Simulation summary

DFT (r2SCAN) gives cubic tantalum cobalt antimonide (TaCoSb) (space group F$\bar{4}$3m) a formation enthalpy of -0.08 eV per atom.
r²SCAN+U+rVV10 predicts that cubic rubidium copper scandium chloride (Rb$_2$CuScCl$_6$) (space group Fm$\bar{3}$m) has a formation enthalpy of -2.06 eV per atom.
DFT (r2SCAN) gives tetragonal technetium silicide (Tc$_5$Si$_3$) (space group P4/mmm) a formation enthalpy of -0.30 eV per atom.
DFT (r2SCAN) predicts that rhombohedral BaZn$_2$As$_2$O$_8$ (space group R$\bar{3}$) has a formation enthalpy of -1.88 eV per atom.
DFT (r2SCAN) gives cubic magnesium titanium nitride (MgTi$_3$N$_4$) (space group Pm$\bar{3}$m) a formation enthalpy of -1.76 eV per atom.
vdW-DF-cx gives Mo3N2 (space group R-3m) a formation enthalpy of -0.53 eV per atom.
revTPSS gives tetragonal Pb$_2$Tm$_2$Ca$_4$CO (space group P4/mmm) a formation enthalpy of -1.08 eV per atom.
DFT (r2SCAN) gives rhombohedral Zr$_5$C$_4$N (space group R$\bar{3}$m) a formation enthalpy of -1.22 eV per atom.
DFT (r2SCAN) gives orthorhombic ordered Zr$_{1.75}$Ti$_{0.25}$Ni (space group Imma) a formation enthalpy of -0.23 eV per atom.
DFT (r2SCAN) predicts that D03-ordered triiron aluminide has a formation enthalpy of -0.14 eV per atom. When it is measured, the formation enthalpy is -78 kJ/mol, or -0.202 eV/atom (assessed experimental data).
DFT (r2SCAN) gives tetragonal Ta-V-Re compound Ta$_2$VRe$_2$ (space group I4mm) a formation enthalpy of -0.43 eV per atom.
r²SCAN+rVV10 predicts that HNO3 (space group Cm) has a formation enthalpy of -0.48 eV per atom.
DFT (r2SCAN) gives NaH (space group F-43m) a formation enthalpy of -0.22 eV per atom. Measurements on NaH (Fm-3m) find a formation enthalpy of -0.295 eV/atom (298 K).
DFT (r2SCAN) predicts that As2 Ca3 Li2 Mg3 Na1 Sb1 Te3 (space group P4/nmm) has a formation enthalpy of -1.23 eV per atom.
hybrid DFT (HSE06) gives ZnSn3O4 (space group Fm-3m) a formation enthalpy of -1.23 eV per atom.
DFT (r2SCAN) predicts that orthorhombic Be$_2$SiS$_4$ (space group Pmn2$_1$) has a formation enthalpy of -0.97 eV per atom.
hybrid DFT (HSE06) predicts that orthorhombic Zn$_2$GeCl$_6$ (space group Pna2$_1$) has a formation enthalpy of -1.12 eV per atom.
DFT (r2SCAN) predicts that cubic silver scandium vanadium oxide (Ag$_3$Sc$_2$V$_3$O$_{12}$) (space group Ia$\bar{3}$d) has a formation enthalpy of -2.37 eV per atom.
r²SCAN+rVV10 predicts that Bi4As3Se (space group Pm) has a formation enthalpy of -0.07 eV per atom.
DFT (r2SCAN) predicts that tetragonal Cd$_2$AgAsI$_2$ (space group I$\bar{4}$m2) has a formation enthalpy of -0.36 eV per atom.
DFT (r2SCAN) gives cubic calcium palladium cadmium carbide (CaPd$_6$CdC) (space group F$\bar{4}$3m) a formation enthalpy of -0.35 eV per atom.
DFT (r2SCAN) gives hexagonal titanium silicide (Ti$_3$Si) (space group P6$_3$/mmc) a formation enthalpy of -0.48 eV per atom.
DFT (r2SCAN) predicts that tetragonal scandium cobalt carbide (ScCoC$_2$) (space group P4/nmm) has a formation enthalpy of -0.35 eV per atom.
DFT (r2SCAN) gives tetragonal ordered CdSe$_{0.5}$S$_{0.5}$ (space group I$\bar{4}$2d) a formation enthalpy of -0.78 eV per atom.
r²SCAN+rVV10 predicts that tetragonal Cd$_8$SbAsP$_2$I$_4$ (space group P$\bar{4}$) has a formation enthalpy of -0.32 eV per atom.
DFT-PBEsol gives rhombohedral La$_2$NaSi$_2$SBr (space group R3m) a formation enthalpy of -1.32 eV per atom.
DFT (r2SCAN) predicts that FeCo2Ge2 (space group Pmma) has a formation enthalpy of -0.06 eV per atom.
DFT (r2SCAN) gives hexagonal lithium palladium arsenide (Li$_6$Pd$_5$As) (space group P$\bar{6}$2m) a formation enthalpy of -0.45 eV per atom.
DFT (r2SCAN) gives trigonal GaBeNS (space group P3m1) a formation enthalpy of -0.89 eV per atom.
HSE06+D3 predicts that trigonal Si$_2$OS$_3$ (space group P$\bar{3}$1m) has a formation enthalpy of -1.24 eV per atom.
DFT (r2SCAN) gives orthorhombic Ra-Pd-Au compound Ra$_2$Pd$_2$Au (space group Cmcm) a formation enthalpy of -0.55 eV per atom.
DFT (LDA) predicts that tetragonal Pd-Zn compound Pd$_5$Zn$_2$ (space group I4/mmm) has a formation enthalpy of -0.39 eV per atom.